Simulation summary

DFT-PBEsol gives a (1 0 0)-oriented tetragonal FeIr2Rh surface (I-4m2) (film thickness 5.6 Å) a work function Φ of 5.20 eV.
DFT-r2SCAN predicts that a slab model of the (111) surface of Ti6Al2C (film thickness ~14 Å, plane indexed on the ordered lattice, Ga replacing the outermost Al atoms) (remark: doubtful) has a work function Φ of 4.12 eV.
DFT-HSE06 gives the (100) surface of Hf4Fe (I4/m) (3.8 Å film) (remark: doubtful) a work function Φ of 3.76 eV.
DFT-HSE06 gives a (11-20)-oriented trigonal YbAl2Si2 surface (P-3m1) (film thickness 16.5 Å) a work function Φ of 3.90 eV.
DFT-r2SCAN predicts that a (1 0 0)-oriented tetragonal CoPt2Cu surface (I4/mmm) (film thickness 7.6 Å) has a work function Φ of 5.11 eV.
DFT-HSE06 predicts that a (1 1 0)-oriented tetragonal W3GeSi5 surface (I4mm) (film thickness 4.6 Å) has a work function Φ of 4.48 eV.
DFT-HSE06 predicts that a (1 1 0)-oriented tetragonal AuCuIn surface (I4mm) (film thickness 9.6 Å) (remark: doubtful) has a work function Φ of 4.50 eV.
DFT-PBEsol gives N substituting for S in a sheet of TaS2 (12.5% N) (remark: doubtful) a work function Φ of 5.11 eV.
DFT (LDA) gives a (1 0 0)-oriented orthorhombic U2TlSe6 surface (Immm) (film thickness 7.8 Å) a work function Φ of 4.04 eV.
r²SCAN+rVV10 gives a (11-20)-oriented hexagonal ScNbC2 surface (P63/mmc) (film thickness 8.0 Å) a work function Φ of 3.62 eV.
TM predicts that a (1 0 0)-oriented β-TiCu3 surface (film thickness 8.5 Å) has a work function Φ of 4.65 eV.
MS-PBEl gives the (100) surface of CeCu2Si2 (I4/mmm) (6.0 Å film) a work function Φ of 3.86 eV.
DFT-PBEsol gives a (1 0 0)-oriented tetragonal ScFeC2 surface (P4/nmm) (film thickness 9.9 Å) a work function Φ of 3.96 eV.
DFT-HSE06 gives a (1 0 0)-oriented monoclinic Pd4AuIn surface (C2/m) (film thickness 12.6 Å) a work function Φ of 4.52 eV.
DFT-PBEsol predicts that a (1 0 0)-oriented tetragonal YTe2 surface (P4/nmm) (film thickness 19.7 Å) has a work function Φ of 5.01 eV.
Measurements on the (001) surface of TaC (Fm-3m) find a work function of 4.3 eV ((001) face, experiment quoted from Aizawa). DFT (LDA) gives a (0 0 1)-oriented rock-salt TaC surface (film thickness 11.1 Å) a work function Φ of 4.06 eV.
DFT-r2SCAN predicts that a (0 0 1)-oriented monoclinic CoTi2S4 surface (C2/m) (film thickness 15.3 Å) has a work function Φ of 5.10 eV.
DFT-HSE06 predicts that the (100) surface of Zn2ZrGe2 (Cmcm) (7.6 Å film) has a work function Φ of 4.56 eV.
DFT-PBEsol gives the (110) surface of TiIrPdCu (F-43m) (6.4 Å film) a work function Φ of 4.72 eV.
DFT-PBEsol gives the (010) surface of Mg2ZrIr3 (Cmmm) (13.4 Å film) a work function Φ of 4.50 eV.
DFT-r2SCAN predicts that the (001) surface of Cr3C (Pnma) (4.5 Å film) has a work function Φ of 4.63 eV.
DFT-HSE06 gives a (1 0 0)-oriented tetragonal CaPd2GeSi surface (I4mm) (film thickness 8.4 Å) a work function Φ of 4.04 eV.
DFT-HSE06 gives a (1 1 0)-oriented tetragonal MgIr4 surface (I4/m) (film thickness 12.9 Å) a work function Φ of 5.13 eV.
DFT-PBEsol gives a (10-10)-oriented trigonal Zr6CO2 surface (P-31m) (film thickness 19.5 Å) a work function Φ of 3.12 eV.
DFT-PBEsol gives a slab model of the (100) surface of Zr2Ge (thickness t ≈ 10 Å) a work function Φ of 3.69 eV.
DFT-PBEsol gives a (1 1 1)-oriented cubic CaTl3 surface (Pm-3m) (film thickness 22.0 Å) a work function Φ of 3.61 eV.
HISS+SOC gives the (110) surface of TaNbVW (F-43m) (6.7 Å film) a work function Φ of 4.99 eV.
DFT-r2SCAN gives a (11-20)-oriented rhombohedral Mg2Au4AgAl surface (R-3m) (film thickness 11.4 Å) a work function Φ of 4.39 eV.
EV93 gives the (11-20) surface of LaScNi2Si2 (P-3m1) (8.2 Å film) a work function Φ of 3.34 eV.
DFT-r2SCAN gives a (10-11)-oriented rhombohedral V3Ru2Ga2 surface (R-3m) (film thickness 10.7 Å) a work function Φ of 4.59 eV.
DFT-HSE06 gives a (1 0 1)-oriented tetragonal Mo5Ir4Ni surface (P4/mmm) (film thickness 10.8 Å) a work function Φ of 4.37 eV.
HISS predicts that a (1 0 0)-oriented tetragonal La5GaSe4 surface (I4/m) (film thickness 4.8 Å) has a work function Φ of 2.64 eV.